DFT results

crystal	space group	system	lab value	theory	remark	result
sinoite (disilicon dinitride oxide)	-	ruthenium on the silicon site (Ru<sub>Si</sub>), 12.5% Ru	-	mTASK	doubtful	computed largest eigenvalue gap in the neighborhood of the Fermi level 3.140 eV
Mg2SiO4	Cmc21	H substituting for O (site 1 of 4), 1 in 24	undoped Mg2SiO4 (forsterite, Pnma): band gap = 8.7 eV (300 K, normal-incidence specular reflectance)	DFT (PBEsol)	-	computed largest eigenvalue gap in the neighborhood of the Fermi level 3.811 eV; computed energy separation between the highest filled and lowest empty states 0.375 eV
Pb<sub>2</sub>AlTaO<sub>6</sub>	R-3, No. 148	-	-	hybrid DFT (HSE06)	-	computed largest eigenvalue gap in the neighborhood of the Fermi level 3.754 eV; computed energy separation between the highest filled and lowest empty states 3.754 eV
4H-tin(IV) sulfide	P6<sub>3</sub>mc, No. 186	-	band gap = 2.22 eV (4-layer polytype, optical absorption)	HSE06+D3(BJ)	-	computed largest eigenvalue gap in the neighborhood of the Fermi level 2.030 eV; computed energy separation between the highest filled and lowest empty states 2.030 eV